{"compound": "cubic Ti3Te", "space_group": "Pm-3m", "method": "HSE06 hybrid DFT", "computed band gap [eV]": 0.00}
{"compound": "rutile GeO2", "space_group": "P42/mnm", "system": "+2.4% uniaxial strain along [110]", "method": "revM11", "computed band gap [eV]": 9.51, "observed": "unstrained GeO2 (rutile, P42/mnm): band gap 4.68 eV (10 K, optical absorption)"}
{"compound": "cubic ZnPtV6", "space_group": "Pm-3", "method": "HSE06 hybrid DFT", "computed band gap [eV]": 0.00}
{"compound": "monoclinic HgSn2Pb2Se5", "space_group": "Cm", "system": "on the lattice of Pb2Sn2HgS5", "method": "HSE06 hybrid DFT", "computed band gap [eV]": 0.44}
{"compound": "monoclinic ZnMg3Se3Te", "space_group": "Pm", "method": "GW (G₀W₀@HSE06)", "computed band gap [eV]": 3.59}
{"compound": "tetragonal Al2InNi3", "space_group": "P4/mmm", "method": "r2SCAN meta-GGA", "computed band gap [eV]": 0.00}
{"compound": "orthorhombic InZn2NO2", "space_group": "Cmc21", "method": "sX-LDA", "computed band gap [eV]": 1.52}
{"compound": "orthorhombic Al3BP3As", "space_group": "Pmm2", "system": "+0.5% biaxial strain in the (001) plane", "method": "ωB97X", "computed band gap [eV]": 5.99}
{"compound": "monoclinic C2F4S2", "space_group": "P21/c", "method": "evGW0@r2SCAN", "computed band gap [eV]": 6.66}
{"compound": "orthorhombic Nb2Hf2N3", "space_group": "Imm2", "method": "HSE06 hybrid DFT", "computed band gap [eV]": 0.00}
{"compound": "orthorhombic HgCd2Se3", "space_group": "Imm2", "method": "mBEEF", "computed band gap [eV]": 0.53}
{"compound": "MgTiIrGa", "space_group": "F-43m", "system": "+1% uniaxial strain along [111]", "method": "HSE06 hybrid DFT", "computed band gap [eV]": 1.61}
{"compound": "trigonal ordered AlP0.5As0.5", "space_group": "P3m1", "method": "HSE06 hybrid DFT", "computed band gap [eV]": 2.43}
{"compound": "orthorhombic MoNbB2", "space_group": "Amm2", "method": "r2SCAN+SOC", "computed band gap [eV]": 0.00}
{"compound": "monoclinic Sn4MgSe5", "space_group": "C2/m", "system": "on the lattice of MgPb4Se5", "method": "PBE0", "computed band gap [eV]": 1.03}
{"compound": "hexagonal TiSiC2", "space_group": "P63mc", "system": "-4.5% biaxial strain in the (10-10) plane", "method": "HSE06 hybrid DFT", "computed band gap [eV]": 1.65}
{"compound": "tetragonal ordered W0.375Mo0.625", "space_group": "P-4m2", "method": "HISS", "computed band gap [eV]": 0.00}
{"compound": "trigonal ZnTe", "space_group": "P3m1", "method": "PBEsol0", "computed band gap [eV]": 2.79, "observed": "ZnTe (zincblende, F-43m): band gap 2.28 eV (300 K)"}
{"compound": "CdAlAsS", "space_group": "R3m", "system": "on the lattice of CdGaAsS", "method": "SOGGA11-X", "computed band gap [eV]": 3.83}
{"compound": "BaCu2", "space_group": "P6/mmm", "system": "on the lattice of BaAu2", "method": "HSEsol", "computed band gap [eV]": 0.00}
{"compound": "rhombohedral AlLiS2", "space_group": "R-3m", "method": "TPSSh", "computed band gap [eV]": 3.42}
{"compound": "tetragonal Zr4CN", "space_group": "I-4m2", "method": "HISS", "computed band gap [eV]": 0.00}
{"compound": "tetragonal ZnMg2N2", "space_group": "I4/mmm", "system": "+1% uniaxial strain along [100]", "method": "HSE06 hybrid DFT", "computed band gap [eV]": 1.28}
{"compound": "triclinic GaAuTe2", "space_group": "P1", "method": "DFT-LDA", "computed band gap [eV]": 0.00}
{"compound": "orthorhombic Al4Cu2Ir", "space_group": "Cmmm", "method": "rSCAN", "computed band gap [eV]": 0.00}
{"compound": "cubic RhAsSe", "space_group": "P213", "system": "at 10 GPa", "method": "DD-RSH-CAM", "computed band gap [eV]": 1.51}
{"compound": "monoclinic F", "space_group": "C2/m", "system": "at 4.5 GPa", "method": "DFT-LDA", "computed band gap [eV]": 1.96}
{"compound": "rhombohedral Al3Ga2N3P2", "space_group": "R3m", "system": "at 7.5 GPa", "method": "HSE06 hybrid DFT", "computed band gap [eV]": 0.00}
{"compound": "tetragonal SnCaS2", "space_group": "P4/mmm", "system": "+1.5% biaxial strain in the (001) plane", "method": "r2SCAN meta-GGA", "computed band gap [eV]": 0.00}
{"compound": "Cd2MgTe3", "space_group": "Imm2", "method": "GGA-PBEsol", "computed band gap [eV]": 1.19}
{"compound": "tetragonal Al4Ir5Hf", "space_group": "P4/mmm", "method": "LDA (VWN)", "computed band gap [eV]": 0.00}
{"compound": "tetragonal PtRh2Sc3", "space_group": "P4/mmm", "method": "HSE06 hybrid DFT", "computed band gap [eV]": 0.00}